Computed values

CLuRh3 in Pm-3m / r²SCAN / a 4.118 angstrom
fluorite-type lanthanum dihydride / GGA-PBEsol / a 5.596 angstrom; vs measured: a = 5.663 Å
wurtzite Al0.67Sc0.33N with compensating vacancies on 2.08% of the cation sites and compensating vacancies on 2.08% of the N sites, stress-free, one quasi-random Al31Sc16N47 cell / r²SCAN+rVV10 / lattice constant a 3.278 angstrom / lattice constant c 4.961 angstrom
CsCl-type LaIn in Pm-3m / r²SCAN (remark: the lattice has imaginary phonons at 295 K in one or more functionals) / a 3.958 angstrom; vs measured: a = 3.985 Å (CsCl type, 298 K)
L12 NbRh3 / RPBE / a 3.9135 angstrom; vs measured: a = 3.865 Å (L1_2)
W in Im-3m / RPBE / a 3.196 angstrom; vs measured: a = 3.16 Å (bcc, pyrolytic deposit)
Zn-Sn co-doped wurtzite GaN with 4.17% Zn and 4.17% Sn on the cation sites, fully relaxed Ga44Zn2Sn2N48 supercell, one special quasi-random structure / LDA (remark: not checked against measurements) / lattice constant a 3.168 angstrom / lattice constant c 5.164 angstrom
Mg-Hf co-doped wurtzite AlN with 16.7% Mg and 16.7% Hf on the cation sites, fully relaxed Al32Mg8Hf8N48 supercell, one special quasi-random structure / r²SCAN+rVV10 (remark: not checked against measurements) / lattice constant a 3.236 angstrom / lattice constant c 5.032 angstrom
180° ferroelectric domain wall lying in the (10-10) plane of wurtzite Ga0.833In0.167N, zigzag-type IDB*, one random solid-solution snapshot, N = 216 sites / r²SCAN+rVV10 / single-domain lattice parameter a 3.236 angstrom / single-domain lattice constant c 5.263 angstrom
SrTiO3 (perovskite, 4 f.u.) with 1 Ga-for-Ti and 1 Nb-for-Ti substitutions, minimum-energy configuration among those sampled, fully optimized, P4/m symmetry, a ≤ b ≤ c in pseudocubic notation / LDA (remark: not checked against measurements) / a 3.854 angstrom / b-axis length 3.854 angstrom / lattice parameter c 3.912 angstrom / V_cell/Z 58.12 Å3 / mean bridging-anion bond angle between neighbouring octahedra 171.0 degrees
compositionally disordered face-centered cubic Cu0.917Pd0.083 / r²SCAN / lattice constant a 3.611 angstrom / mean first-neighbor Cu-Cu distance 2.546 angstrom / average copper-palladium bond length 2.588 angstrom / mean first-neighbor Pd-Pd distance 2.682 angstrom
L10 GaTi / GGA-PBEsol / a 2.778 angstrom / lattice parameter c 3.916 angstrom